Computed values

With r2SCANh, we obtain for monoclinic Ga₂Se₃ a theoretical VBM–CBM gap of 2.21 eV. Experiment gives it a band gap of 2.04 eV (β, 77 K, indirect, electroabsorption). Calculations on Mg₇In₈SnSe₁₆S₄ (P3m1) with HSE06+D3 yield a ΔHf of -0.95 eV atom⁻¹. Calculations on CaZn₂F₆ (Pbcn) (ion: Mn2+) with a hybrid's calculation of manganese's light (HSE06 ΔSCF on r2SCAN+U's structure, scaled to measurement) yield a Mn²⁺ photoluminescence (PL) energy of 2.141 eV. Calculations on Sc₅TlGa₂ (I4/mcm) with r2SCAN+rVV10 yield an atomic volume of 21.6 Å³ per atom.